Simulation summary

In experiments on Sb2S3 (Pnma), the formation enthalpy is -129.7 kJ/mol, or -0.2689 eV/atom (powder, 298 K, direct synthesis calorimetry). stibnite diantimony trisulfide was studied in HSE06+D3, where its ΔEf equals -0.3 eV per atom. SrGeO3 (strontium metagermanate) [Pm-3m, no. 221] was studied in rev-vdW-DF2, where its ΔEf equals -2.4 eV per atom. Within optB88-vdW, perovskite gadolinium scandium oxide is found to have a ΔEf of -3.8 eV per atom. PdPb2 [I4/mcm] was studied in vdW-DF3-opt2, where its ΔEf equals -0.2 eV per atom. Within DFT (LDA), LiCu3TiS4 [P-43m, no. 215] is found to have a ΔEf of -0.9 eV per atom. In the lab, CaO (Fm-3m) shows a formation enthalpy of -3.29 eV/atom (298 K, Kubaschewski thermochemical tables). B1 burnt lime was studied in r2SCAN+D3, where its ΔEf equals -3.3 eV per atom. Within rVV10, Heusler Pd2HfIn is found to have a ΔEf of -0.6 eV per atom. ordered GaSn0.5Ge0.5S3 [Fdd2, no. 43] was studied in RPBE, where its ΔEf equals -0.5 eV per atom. Ba3Ta2Se9 [P21/c, no. 14] was studied in r2SCAN-L, where its ΔEf equals -1.5 eV per atom. Within PBE+D3, Pb3(B3O7)(NO3) [Pnma, no. 62] is found to have a ΔEf of -1.6 eV per atom. TmNi2B2C (thulium nickel borocarbide) [I4/mmm, no. 139] was studied in DFT (PBEsol), where its ΔEf equals -0.6 eV per atom. Within optB86b-vdW, Cu2MnAl Heusler alloy [Fm-3m, no. 225] is found to have a ΔEf of -0.1 eV per atom. In experiments on Li2ZrO3 (C2/c), the formation enthalpy is -1777 kJ/mol (298.15 K, isoperibol solution calorimetry). Within DFT (PBE), monoclinic lithium zirconium oxide is found to have a ΔEf of -2.7 eV per atom. Within DFT (PBE), olivine Tm2ZnS4 is found to have a ΔEf of -1.7 eV per atom. Within HSE06+D3, MgNi3C [Pm-3m, no. 221] is found to have a ΔEf of -0.1 eV per atom. Within DFT (PBEsol), titanium tin carbide MAX phase is found to have a ΔEf of -0.8 eV per atom. BaNd2CuO5 [P4/mbm, no. 127] was studied in B3LYP, where its ΔEf equals -2.8 eV per atom. As measured, ZrCo2 (Fd-3m) has a formation enthalpy of -107 kJ/mol (298 K, direct synthesis calorimetry). Within r2SCAN+D3, C15 ZrCo2 [Fd-3m] is found to have a ΔEf of -0.2 eV per atom. When IrO2 (P42/mnm) is measured, the formation enthalpy is -249.4 kJ/mol. rutile-type iridium(IV) oxide was studied in r2SCAN+rVV10, where its ΔEf equals -1.0 eV per atom. BaTm2ZnO5 [Pnma, no. 62] was studied in r2SCAN+D4, where its ΔEf equals -3.3 eV per atom. Measurements on ThS2 (Pnma) find a formation enthalpy of -627.6 kJ/mol, or -2.168 eV/atom (orthorhombic, 298 K). Within HSE06+D3, PbCl2-type thorium disulphide is found to have a ΔEf of -2.3 eV per atom. In the lab, ZnF2 (P42/mnm) shows a formation enthalpy of -764.4 kJ/mol (298 K, fluorine bomb calorimetry). Within SCAN, rutile-type zinc(II) fluoride is found to have a ΔEf of -2.6 eV per atom. When CrN (Fm-3m) is measured, the formation enthalpy is -117.2 kJ/mol (298 K). Within PET-OMATPES (a learned potential that was trained on r2SCAN), at its own relaxed structure and not DFT's, cubic chromium(III) nitride is found to have a ΔEf of -0.8 eV per atom. Measurements on InI (Cmcm) find a formation enthalpy of -116 kJ/mol (orthorhombic). Within DFT (PBEsol), InI (indium monoiodide) [Cmcm, no. 63] is found to have a ΔEf of -0.4 eV per atom.